La3TiO [#221] was studied in r2SCAN+rVV10, where its bulk modulus K equals 62 GPa. orthorhombic MgSiN2 [#33] (temperature: 300, grain: 1000) was studied in Boltzmann equation in PET-MAD, on a structure that the potential relaxed and DFT didn't, where its mean lattice thermal conductivity κ_L at 300 K (BTE, machine learning potential) equals 50.13 W/mK, its phonon thermal conductivity in the direction of highest conductivity at 300 K from Boltzmann transport calculations with an ML potential equals 51.76 W/mK, its lattice contribution to the thermal conductivity at 300 K, minimized over direction (Boltzmann equation, ML interatomic potential) equals 47.38 W/mK, its ratio of maximum to minimum directional lattice thermal conductivity at 300 K from the Boltzmann transport equation with a machine learning interatomic potential equals 1.09, its mean lattice contribution to the thermal conductivity at 300 K with all elements monoisotopic (Boltzmann equation, machine-learnt potential) equals 52.23 W/mK and its average phonon linewidth as a percentage of frequency at 300 K from a BTE calculation with a machine learning potential (MLP) equals 0.46 %. Experiment gives it a thermal conductivity of 23 W/(m K) (polycrystal, 300 K). Within PBEsol, with HSE06's band energies, LiMg2InTe4 [#121] is found to have an n-type weighted mobility μ_n(m_d*/m_0)^(3/2) of 33 cm² V⁻¹ s⁻¹ and an electron mobility μ_n parallel to c (tetragonal, trigonal or hexagonal symmetry) of 89 cm² V⁻¹ s⁻¹. Within Boltzmann equation in PET-MAD, on a structure that the potential relaxed and DFT didn't, Ge5Te6 [#166] (temperature: 300, grain: 20) is found to have an average phonon linewidth as a percentage of frequency at 300 K from a BTE calculation with a machine learning potential (MLP) of 1.99 %, a coherence fraction κ_C/κ_L at 300 K (MLIP, BTE) of 10.54 %, a fraction of the scattering of heat-carrying phonons arising from four-phonon (4ph) processes at 300 K in a Boltzmann transport calculation with a machine learning interatomic potential (MLIP) of 14.0 % and a mean free path above which phonons carry half of the heat at 300 K (Boltzmann transport, machine-learned potential) of 14.2 nm. AgF [#221] was studied in DFT (r2SCAN), where its net magnetic moment μ equals 0.0 μB per atom. ZnTe was studied in DFT (r2SCAN), where its effective mass of electrons equals 0.12 m_e. Measurements on it find an electron mass of 0.124 m_e (conduction band edge). Within r2SCAN+rVV10, GaC3NH12 (01-12) [#160] (remark: may be polar) is found to have a γ_surf of 0.3 J m-2. LiBS3 [Pnma] was studied in r2SCAN+rVV10, where its bulk modulus K equals 53 GPa. ZrTaN [#129] was studied in the Boltzmann equation for a metal (r2SCAN, scaled by Ziman's formula, with PBEsol's spin-orbit correction), where its Ziman resistivity ρ_e-ph at T = 77 K (r²SCAN plus SOC correction, if any) equals 2.55 μΩ·cm. SrIrO4 [#15] was studied in DFT (r2SCAN), where its net magnetic moment μ equals 0.0 μB per atom. Within isotropic Eliashberg theory in r2SCAN, pyrite-type PdSb2 is found to have an isotropic Eliashberg T_c (r2SCAN) of 0.0 K. As measured, it has a superconducting temperature of 1.25 K. Li4YP2 [#166] was studied in r2SCAN+D4, where its heat of formation equals -1.0 eV per atom. Within DFT (PBEsol), MgBe2Te3 [#44] is found to have a net magnetic moment μ of 0.0 μB per atom. Within r2SCAN+rVV10, Sr4GeP4 [#218] is found to have a bulk modulus K of 53 GPa. CsNaTiO3 [#63] was studied in Boltzmann equation in r2SCAN+rVV10, where its coherence fraction κ_C/(κ_P + κ_C) at 300 K from r2SCAN BTE calculations equals 5.00 %, its ratio of the largest to the smallest principal lattice thermal conductivity at 300 K in r2SCAN with van der Waals interactions equals 3.24, its minimum over directions of the lattice thermal conductivity (LTC) at 300 K using r²SCAN with a dispersion correction equals 2.57 W/mK, its average frequency-normalised phonon broadening at 300 K from r2SCAN including dispersion interactions equals 2.3 % and its mean κ_lat at T = 300 K obtained by solving the phonon Boltzmann equation with r2SCAN force constants equals 5.30 W/mK. Within DFT (r2SCAN), the (111) surface of Dy3Cu3Sb4 [I-43d] (remark: may be polar) is found to have a γ_surf of 1.2 J m-2. Within DFT (r2SCAN), K3TbCl6 [#14] is found to have a bulk modulus K of 17 GPa. Bi2Se [#164] was studied in r2SCAN+D4, where its net magnetic moment μ equals 0.0 μB per atom. Pb3SnTe4 [P4/mmm] was studied in r2SCANh, where its heat of formation equals -0.5 eV per atom. Li3IrIn4 (114) [#139] was studied in r2SCAN+rVV10, where its γ_surf equals 0.9 J m-2. wurtz-stannite Li2CdGeS4 (temperature: 300) was studied in Boltzmann equation in r2SCAN, where its mean κ_lat at T = 300 K obtained by solving the phonon Boltzmann equation with r2SCAN force constants equals 4.90 W/mK, its worst-direction phonon thermal conductivity k_ph at 300 K (Boltzmann transport, r2SCAN) equals 3.58 W/mK, its max/min LTC anisotropy at 300 K (DFT-r2SCAN + BTE) equals 1.71, its mean fractional phonon linewidth at T = 300 K from r²SCAN Boltzmann transport calculations equals 1.40 % and its coherence fraction κ_C/(κ_P + κ_C) at 300 K from r2SCAN BTE calculations equals 2.00 %. Within DFT (r2SCAN), SrAs2O6 [P-31m] is found to have a volumetric mass density of 4.93 g/cm^3, an energy above the lowest-energy combination of other phases of -93 meV per atom and an E_coh per atom of 4.66 eV per atom. Within hybrid DFT (HSE06), Nd6C3F2 [#12] is found to have a heat of formation of -1.2 eV per atom. Within DFT (r2SCAN), La4As3Se [#65] is found to have a phonon-limited electrical resistivity at 300 K in the lowest-resistivity direction of 23.92 μΩ·cm.